{"compound": "trigonal YAcWO₆", "space_group": "P312", "method": "r²SCAN", "ab-plane effective electron mass [mₑ]": 4.7, "me*[001] [mₑ]": 1.6}
{"compound": "SrCaMnNbO6", "space_group": "I-4m2", "method": "r²SCAN+U", "size of the Ca NMR quadrupolar coupling CQ [MHz]": 0.443, "highest pure quadrupole resonance frequency of calcium [MHz]": 0.095, "electric field gradient Vzz at Mn [×10²¹ V/m²]": -4.69, "EFG asymmetry (Mn)": 0.01, "size of the Mn NMR quadrupolar coupling CQ [MHz]": 37.5, "highest pure quadrupole resonance frequency of manganese [MHz]": 11.2}
{"compound": "orthorhombic La₃Mg₅", "space_group": "Cmmm", "method": "r²SCAN", "mean atomic volume [Å^3/atom]": 29.7}
{"compound": "monoclinic Cs₂Br₅Cl₁₂", "space_group": "C2/m", "method": "r²SCAN+rVV10", "mean atomic volume [Å^3/atom]": 31.4}
{"compound": "hexagonal CaNi₆P₄", "space_group": "P6̄m2", "method": "r²SCAN", "number of electrons in occupied 3d states per Ni atom": 8.9, "normalized first moment of the occupied Ni 3d projected density of states about EF [eV]": -2.56, "number of electrons in occupied 3p states per P atom": 3.9, "normalized first moment of the occupied P 3p projected density of states about EF [eV]": -5.16}
{"compound": "orthorhombic RbLiThO₃", "space_group": "Cmcm", "method": "r²SCAN shifted to the HSE06 gap", "optical absorption edge at 1 μm⁻¹ (direct transitions only) [eV]": 5.72, "calculated onset energy in excess of the band gap Eg [eV]": 0.45, "optical absorption edge at 10 μm⁻¹ (direct transitions only) [eV]": 6.39, "α_dir(589 nm) [per μm]": 0.00, "ideal solar conversion efficiency of a 0.5 micron thick PV cell without phonon-assisted absorption [%]": 0.0}
{"compound": "hexagonal Hf₄AlC₂Bi", "space_group": "P6̄m2", "method": "r²SCAN", "L*": 77, "CIELAB a*": -3, "b* value": 9, "C* value in CIELAB color space": 10}
{"compound": "tetragonal LaCoCuGa₂", "space_group": "P4/nmm", "method": "r²SCAN", "ρλ along the worst axis [×10⁻¹⁶ Ω m²]": 132}
{"compound": "hexagonal ZrIrSi", "space_group": "P6̄2m", "method": "r²SCAN", "average Zr Bader charge [e]": 1.66, "average Ir Bader charge [e]": -1.50, "average Si Bader charge [e]": -0.17}
{"compound": "tetragonal Mn₃PdPt₁₂", "space_group": "P4/mmm", "method": "r²SCAN", "Fermi-level density of states g(EF) in the presence of SOC [per eV per atom]": 0.80}
{"compound": "triclinic C₁₈H₃₀F₂O₂P₂", "space_group": "P1̄", "method": "r²SCAN+rVV10", "effective mass of electrons [mₑ]": 9.80}
{"compound": "cubic Hg₃Te₂Cl₂", "space_group": "I2₁3", "method": "r²SCAN+rVV10", "Pugh's ductility index (B/G)": 2.81, "longitudinal speed of sound [km/s]": 2.19, "transverse speed of sound [km/s]": 1.08, "average speed of sound [km/s]": 1.21, "θ_Debye [K]": 117, "κL,min [W/mK]": 0.26}
{"compound": "tetragonal Rb₃TeF₈", "space_group": "I4̄2m", "method": "r²SCAN shifted to the HSE06 gap", "refractive index n (λ → ∞)": 1.69, "electronic contribution to the dielectric constant": 2.84, "real refractive index (589 nm)": 1.36, "static electronic birefringence": 0.101, "birefringence at 589 nm": 0.134, "optical absorption edge at 1 μm⁻¹ (direct transitions only) [eV]": 1.50}
{"compound": "orthorhombic trilithium heptaphosphide", "space_group": "P2₁2₁2₁", "method": "r²SCAN", "average volume of lithium atoms by Bader partitioning [Å^3]": 4.0, "average volume of phosphorus atoms by Bader partitioning [Å^3]": 26.5}
{"compound": "KPbPdF6", "space_group": "Imma", "method": "r²SCAN shifted to the HSE06 gap", "refractive index n (λ → ∞)": 1.71, "electronic contribution to the dielectric constant": 2.94, "real refractive index (589 nm)": 1.79, "static electronic birefringence": 0.105, "birefringence at 589 nm": 0.215, "Vd": 9.7}
{"compound": "hexagonal Ho₅Tl₃", "space_group": "P6₃/mcm", "method": "r²SCAN", "ρλ along the worst axis [×10⁻¹⁶ Ω m²]": 36.9}
{"compound": "orthorhombic La₃NiSn₂", "space_group": "Pnma", "method": "r²SCAN", "Fermi-level density of states g(EF) in the presence of SOC [per eV per atom]": 0.37}
{"compound": "12H-Na₂Ba₆Mn₂Ru₂O₁₇", "method": "r²SCAN+U shifted to the HSE06 gap", "refractive index n (λ → ∞)": 2.09, "electronic contribution to the dielectric constant": 4.36, "real refractive index (589 nm)": 2.19, "static electronic birefringence": 0.097, "birefringence at 589 nm": 0.140, "Vd": 11}
{"compound": "trigonal CaScAu₂Ga₂", "space_group": "P3̄m1", "method": "r²SCAN", "density of states at the Fermi level [per eV per atom]": 0.37}
{"compound": "triclinic C₁₂H₁₈N₈O₆", "space_group": "P1̄", "method": "r²SCAN+rVV10", "mean atomic volume [Å^3/atom]": 8.6, "experiment": "volume 9.40 Å³/atom (294 K, diffraction)"}
{"compound": "monoclinic BaZn₃Al₃", "space_group": "P2₁/m", "method": "r²SCAN", "minimum Zn–Al interatomic distance [Å]": 2.57, "minimum Ba–Zn interatomic distance [Å]": 3.33}
{"compound": "rhombohedral ordered Sr₀.₂₅Ca₀.₇₅Al₂", "space_group": "R3m", "method": "r²SCAN", "E_f [eV per atom]": -0.34}
{"compound": "monoclinic ordered PtGe₀.₅Si₀.₅", "space_group": "P2₁/m", "method": "r²SCAN", "elastic stiffness C44 [GPa]": 80.5, "elastic stiffness C55 [GPa]": 92.3, "elastic stiffness C66 [GPa]": 55.2, "elastic stiffness C15 [GPa]": 7.9, "elastic stiffness C25 [GPa]": 3.3, "elastic stiffness C35 [GPa]": -14.4}
{"compound": "Tutton salt Cs₂Mg(SO₄)₂·6H₂O", "method": "r²SCAN", "E_f [eV per atom]": -1.50}